We ran optB86b-vdW on lillianite Bi2Pb3S6 and found that its isotropic shear modulus is 18.2 GPa, its isotropic Young's modulus is 49.2 GPa, its isotropic Poisson's ratio is 0.348, its elastic constant C11 is 95.2 GPa, its elastic constant C12 is 42.0 GPa and its elastic constant C13 is 32.5 GPa.
When M'-type TaYO4 is calculated with DFT (r2SCAN), the formation energy is -3.57 eV/atom. As measured, it has a formation enthalpy of -2067 kJ/mol (M' monoclinic, powder, 298 K, oxide melt solution calorimetry with literature oxide enthalpies).